First-principles data

## Ti₃VC₂As₂ (P3m1, no. 156)
DFT (r2SCAN) results
average volume per atom: 12.9 Å³ per atom

## Ge₃C (P3m1, no. 156), (101̄0) biaxial strain, ε_∥ = -2.4%, ε_⊥ = 0
DFT (r2SCAN) results
remark: doubtful
ρ_0λ averaged over transport directions: 47.10 10⁻¹⁶ Ω m²

## ordered Mg₀.₅Cd₀.₅S₀.₅Se₀.₅ (P3m1, no. 156)
PET-OMat-S (machine-learned potential) results
average volume per atom: 26.4 Å³ per atom

## Zr₈AgAuIn₂ (C2/m, no. 12), +1% (001) biaxial strain
optB88-vdW results
density of electronic states g(E) within roughly 0.4 eV on either side of the Fermi level: 0.981 states/eV per atom

## InAlP2 (Pmmn)
BEEF-vdW results
density of electronic states g(E) within roughly 0.2 eV on either side of the Fermi level: 0.479 states/eV per atom

## PbBrI (P2₁/m, no. 11), +2% (100) biaxial strain
hybrid DFT (HSE06) results
calculated E_g (direct): 3.172 eV

## LiZnP (F-43m), at 3 GPa
hybrid DFT (HSE06) results
calculated band gap: 1.88 eV
experimental value: LiZnP (F-43m) at ambient pressure: band gap 2.12 eV (95 K)

## ordered WZr₀.₅Ti₀.₅N₂ (P3m1, no. 156)
PET-OMAD-S (machine-learned potential) results
remark: without LO-TO splitting
maximum zone-center phonon frequency (no LO-TO splitting): 666 cm^-1

## Li₄RaSb₂ (R3̄m, no. 166)
HSEsol results
effective mass of electrons: 0.33 m₀

## HfPb₂GeO₈ (Cmm2, no. 35), at the lattice parameters of HfSn₂GeO₈
DFT (PBEsol) results
calculated E_g (direct): 0.875 eV

## NiPt (R3̄m, no. 166), +1.5% (101̄0) biaxial strain
DFT (r2SCAN) results
average volume per atom: 13.6 Å³ per atom

## Mg2CdZnTe4 (Cm), +0.75% uniaxial strain along [010]
TASK results
calculated E_g (direct): 2.821 eV

## MgB₂GeN₄ (I4̄2m, no. 121), +1.2% [100] uniaxial strain
DFT (PBEsol) results
strain energy E_s: 0.922 meV per atom
uniaxial stress (+ tensile, − compressive): 2.949 GPa

## rhombohedral Bi2Te3 (R-3m)
M06-2X results
calculated band gap: 3.27 eV
experimental value: band gap 0.13 eV (rhombohedral tetradymite, earlier experiments)

## C2HgN2Se2 (P21/c)
PET-MAD-S 1.6+D3(BJ) (machine-learned potential) results
lowest q = 0 optical phonon frequency ν_opt (minus sign if imaginary): 22.87 cm^-1

## FrCsTiCl6 (F-43m)
DD-r2SCANH results
calculated E_g (direct): 5.337 eV

## Fr2CaZnI6 (P-3m1)
AM05 results
calculated band gap: 2.12 eV

## zinc blende CdS, +2.4% [111] uniaxial strain
Stillinger-Weber (force field) results
average volume per atom: 25.2 Å³ per atom
experimental value: unstrained CdS (F-43m): volume 24.81 Å³/atom (diffraction)

## ZrIr2Zn (P4/mmm)
DFT (PBEsol) results
remark: without LO-TO splitting
maximum zone-center phonon frequency (no LO-TO splitting): 225 cm^-1

## Sc₂PdGa₃ (P3m1, no. 156)
HISS results
density of electronic states g(E) within roughly 0.2 eV on either side of the Fermi level: 0.344 states/eV per atom

## MnCu2Al (Fm-3m), on the lattice of MnNi2Al
DFT (r2SCAN) results
lowest q = 0 optical phonon frequency ν_opt (minus sign if imaginary): 177.5 cm^-1

## Mg₂ZnAl₆ (C2/m, no. 12)
DFT (r2SCAN) results
ρ_calc: 2.808 g/cm^3
average nearest-neighbor distance ⟨d_NN⟩: 2.659 angstrom
a-axis length: 9.538 angstrom
unit-cell parameter b: 5.605 angstrom
c-axis length: 6.152 angstrom
angle β between the conventional lattice vectors a and c: 97.15 °

## BaSb₂O₆ (P4/mmm, no. 123)
hybrid DFT (HSE06) results
remark: doubtful
calculated E_g (direct): 1.043 eV

## BaTeO3 (P21/m)
HSE06+BSE results
exciton binding energy (lowest direct state): 0.737 eV
lowest optically allowed excitonic transition energy: 3.202 eV
n(589 nm) with excitonic effects: 2.145

## geikielite (MgTiO₃) (R3̄, no. 148), -3.6% [11̄00] uniaxial strain
CHGNet 0.3.0 (machine-learned potential) results
average volume per atom: 10.4 Å³ per atom
experimental value: unstrained MgTiO3 (R-3): volume 10.26 Å³/atom (diffraction)

## chalcopyrite AgGaS₂, -1.5% (001) biaxial strain
MACE-MPA-0 (machine-learned potential) results
average volume per atom: 22.0 Å³ per atom
experimental value: unstrained AgGaS2 (I-42d): volume 21.30 Å³/atom (diffraction)

## Al2O3 (P63/mmc)
HLE16 results
calculated E_g (direct): 5.679 eV
experimental value: Al2O3 (R-3c): band gap 8.8 eV

## ordered TlCl₀.₄Br₀.₆ (C2/m, no. 12)
PET-MAD-S 1.6 (machine-learned potential) results
formation energy from the elements: -1.13 eV/atom

## K2LaYO4 (P2/m), +1.12% shear strain between [010] and [001]
r2SCAN+D3(BJ) results
remark: without LO-TO splitting
maximum zone-center phonon frequency (no LO-TO splitting): 492 cm^-1

## SrPd2Al3 (P6/mmm), on the lattice of SrCu2Al3
hybrid DFT (HSE06) results
remark: without LO-TO splitting
maximum zone-center phonon frequency (no LO-TO splitting): 398 cm^-1

## ordered In₀.₂₅Ga₀.₅Al₀.₂₅Sb₀.₅As₀.₅ (Amm2, no. 38)
DFT (PBEsol) results
average volume per atom: 27.0 Å³ per atom

## LiCuGa2Se2S2 (C2), -2.4% biaxial strain in the (010) plane
hybrid DFT (HSE06) results
lowest q = 0 optical phonon frequency ν_opt (minus sign if imaginary): 74.65 cm^-1